First-principles data

Q: What does DFT-PBEsol give for Mg3CdSe4 (R-3m)?
A: The volume is 21 Å³/atom.

Task: estimate the SCAN+rVV10 result for SnGe<sub>8</sub>C (R3m).
Answer: volume 22 Å³/atom

Task: estimate the DFT-PBEsol result for cristobalite-type PNO (I2<sub>1</sub>2<sub>1</sub>2<sub>1</sub>) ((010)-plane biaxial strain: -3%).
Answer: volume 12 Å³/atom

Task: estimate the DFT-r2SCAN result for Ta<sub>3</sub>TiSi<sub>2</sub> (Fmm2) ((001)-plane biaxial strain: +0.5%).
Answer: volume 16 Å³/atom

Task: estimate the optB88-vdW result for AgCu<sub>3</sub> (I4/mmm).
Answer: volume 13 Å³/atom

Task: estimate the OFR2 result for BiLaNa<sub>2</sub>S<sub>4</sub> (P2/m).
Answer: volume 24 Å³/atom

When NbAs2 (C2/m) is measured, the volume is 18.01 Å³/atom (295 K, diffraction).
Q: What does DFT-PBEsol give for NbAs<sub>2</sub> (C2/m)?
A: The volume is 18 Å³/atom.

Q: What does DFT-PBEsol give for MgScTiCSn (Pmmm)?
A: The volume is 16 Å³/atom.

In the lab, TlPF6 (Pa-3) shows a volume of 15.64 Å³/atom (diffraction).
Task: estimate the DFT-PBEsol result for TlPF<sub>6</sub> (R-3).
Answer: volume 15 Å³/atom

Task: estimate the DFT-PBEsol result for HfS2 (Fd-3m).
Answer: volume 22 Å³/atom

Q: What does DFT-r2SCAN give for In<sub>6</sub>Au<sub>2</sub>AgNi<sub>3</sub> (R-3) ((0001)-plane biaxial strain: +3%)?
A: The volume is 21 Å³/atom.

Q: What does vdW-DF give for Ti<sub>3</sub>RuCN (Amm2)?
A: The volume is 13 Å³/atom.

Task: estimate the DFT-r2SCAN result for ScRhAu2 (P4/mmm) (+1.5% uniaxial strain along [110]).
Answer: volume 17 Å³/atom

Q: What does DFT-r2SCAN give for Cs5K3S2Se2 (Cm) (-1.2% uniaxial strain along [100])?
A: The volume is 43 Å³/atom.

Task: estimate the DFT-r2SCAN result for Mo<sub>5</sub>Ti<sub>3</sub> (P-4m2).
Answer: volume 16 Å³/atom

Q: What does DFT-HSE06 give for Cd7Se3Te4 (R3m)?
A: The volume is 33 Å³/atom.

Q: What does DFT (LDA) give for AlMoB<sub>4</sub> (P6/mmm) (-2.4% [1-100] uniaxial strain)?
A: The volume is 8 Å³/atom.

Q: What does DFT-r2SCAN give for InYF<sub>4</sub> (C2/c)?
A: The volume is 18 Å³/atom.

Q: What does PET-OMat-S+D3(BJ) (machine-learned potential) give for Ga4Te3Se (P3m1) (at 6 GPa)?
A: The volume is 25 Å³/atom.

Task: estimate the PET-OMat-S (machine-learned potential) result for Ag<sub>3</sub>LiKNBr<sub>2</sub> (R3m).
Answer: volume 23 Å³/atom

Task: estimate the DFT-PBEsol result for NbScSi (P4/nmm).
Answer: volume 18 Å³/atom

Q: What does DFT-r2SCAN give for SnGeO<sub>4</sub> (Pmmm) (+4.5% [100] uniaxial strain)?
A: The volume is 11 Å³/atom.

Q: What does PET-MAD-S 1.6 (machine-learned potential) give for Na2Al2STeSe2 (C2, monoclinic)?
A: The volume is 27 Å³/atom.

Q: What does DFT-r2SCAN give for HgZn<sub>5</sub>O<sub>6</sub> (C2/m)?
A: The volume is 11 Å³/atom.

Q: What does DFT-PBEsol give for Zn<sub>2</sub>P (Fm-3m)?
A: The volume is 17 Å³/atom.

Task: estimate the DFT-r2SCAN result for MoZr<sub>4</sub> (C2/m).
Answer: volume 21 Å³/atom

Task: estimate the SG4 result for PdTeSe (Pmn2<sub>1</sub>).
Answer: volume 22 Å³/atom

Q: What does r2SCAN+rVV10 give for V<sub>2</sub>STe<sub>3</sub> (P-3m1)?
A: The volume is 24 Å³/atom.

Q: What does DFT-PBEsol give for GaAlCu<sub>2</sub>Cl<sub>8</sub> (C2)?
A: The volume is 25 Å³/atom.

Task: estimate the optB88-vdW result for Ta<sub>6</sub>CSb (R-3).
Answer: volume 17 Å³/atom

Task: estimate the DFT (LDA) result for AlTaHf (Ima2).
Answer: volume 18 Å³/atom

Q: What does DFT-r2SCAN give for In<sub>4</sub>P<sub>2</sub>AsSb (P3m1) ((0001)-plane biaxial strain: -3%)?
A: The volume is 27 Å³/atom.